Calculated properties

With MACE-MPA-0 (machine-learned potential), we obtain for RDP (RbH2PO4) in I-42d, no. 122 a volume per atom of 14 A^3/atom. Experiment gives RbH2PO4 (Fdd2) a volume of 13.04 Å³/atom (diffraction).

With CHGNet 0.3.0 (machine-learned potential), we obtain for fluorite-type CoSi2 in Fm-3m (at 2 GPa) a volume per atom of 13 A^3/atom. Experiment gives CoSi2 (Fm-3m) at ambient pressure a volume of 12.87 Å³/atom (diffraction).

With GGA-PBE, we obtain for NiCO3 in R-3c, no. 167 a volume per atom of 9 A^3/atom. Experimentally, it has a volume of 8.98 Å³/atom (diffraction).

Calculations on NbWSi4 in C2/m, no. 12 with GGA-PBEsol yield a volume per atom of 14 A^3/atom.

With GGA-PBEsol, we obtain for 15R-ZnS (at 12 gigapascals) a volume per atom of 17 A^3/atom. In experiments on ZnS (15-layer polytype, R3m) at ambient pressure, the volume is 19.85 Å³/atom (diffraction).

Calculations on SnSi5C6 in P3m1, no. 156 (+1% uniaxial deformation along [0001]) with GFN1-xTB (tight binding) yield a volume per atom of 12 A^3/atom.

Calculations on wurtzite AlP in P63mc with DFT-LDA yield a volume per atom of 20 A^3/atom.

Calculations on ordered Al0.875Ga0.125P0.5As0.5 in Pmm2, no. 25 with GGA-PBE yield a volume per atom of 22 A^3/atom.

With r²SCAN, we obtain for ordered In0.25Al0.75N in Cm, no. 8 (-1.5% uniaxial deformation along [010]) a volume per atom of 12 A^3/atom.

Calculations on chalcopyrite CuGaS2 with GGA-PBEsol yield a volume per atom of 18 A^3/atom. In the lab, it shows a volume of 18.75 Å³/atom (diffraction).

Calculations on ordered In0.5Ga0.5P0.75As0.25 in Pm, no. 6 with PET-OMat-S (machine-learned potential) yield a volume per atom of 24 A^3/atom.

Calculations on Sn3MgO4 in P4mm, no. 99 with rVV10 yield a volume per atom of 18 A^3/atom.

With r²SCAN, we obtain for AlSb in Pmmn (remark: doubtful) a volume per atom of 24 A^3/atom. In experiments on AlSb (F-43m), the volume is 28.86 Å³/atom (diffraction).

With r²SCAN, we obtain for Sc2O3 in Pbcn, no. 60 a volume per atom of 11 A^3/atom. Experimentally, Sc2O3 (Ia-3) has a volume of 11.80 Å³/atom (diffraction).

With PET-OMat-S (machine-learned potential), we obtain for CuPt-ordered InP0.5As0.5 ((0001) plane strained biaxially by -1%) a volume per atom of 28 A^3/atom.

With rigid-ion Morse (force field), we obtain for ordered Mg0.5Zn0.5O in P-6m2, no. 187 a volume per atom of 11 A^3/atom.

Calculations on W4S7Se in P3m1 with PET-OMat-S+D3(BJ) (machine-learned potential) yield a volume per atom of 18 A^3/atom.

Calculations on TiNbC in P3m1 with GGA-PBE yield a volume per atom of 14 A^3/atom.

With GFN1-xTB (tight binding), we obtain for wurtzite InAs in P63mc (+1% biaxial strain in the (11-20) plane) a volume per atom of 28 A^3/atom. Measurements on unstrained InAs (F-43m) find a volume of 27.79 Å³/atom (diffraction).

With PBE+D3(BJ), we obtain for Ge3N4 in I-43d a volume per atom of 12 A^3/atom.

With revPBE+D3(BJ), we obtain for BaPbO2 in Pma2 a volume per atom of 21 A^3/atom.

With GGA-PBEsol, we obtain for ordered Si2.5Ge0.5C2 in Cm, no. 8 (-0.5% uniaxial deformation along [100]) a volume per atom of 12 A^3/atom.

With GGA-PBE, we obtain for ZrRuC in P-62m, no. 189 ((11-20) plane strained biaxially by -2.4%) a volume per atom of 12 A^3/atom.

Calculations on CuVSiO4 in Cmcm, no. 63 with PBE+U yield a volume per atom of 11 A^3/atom.